DFT results

Crystal  Space group  Case  lab value  Method  Computed smallest direct gap [eV]
wurtzite GaP  P6_3mc, No. 186  under an applied pressure of 1 GPa  GaP (P63mc): band gap = 2.19 eV (nanostructure, film, 10 K, photoluminescence excitation)  GW (G₀W₀@PBE)  2.060
MgCd2S3  I-4m2, No. 119  uniaxial [001] strain of +0.5%  -  DD-r2SCANH  3.291
wurtzite AlP  P63mc  at 0.5 GPa  AlP (F-43m) at ambient pressure: smallest direct gap = 3.6 eV (298 K)  DD-RSH-CAM  3.272
In2AlP2As  I-4m2, No. 119  (001)-plane biaxial strain: +1.6%  -  LDA  0.941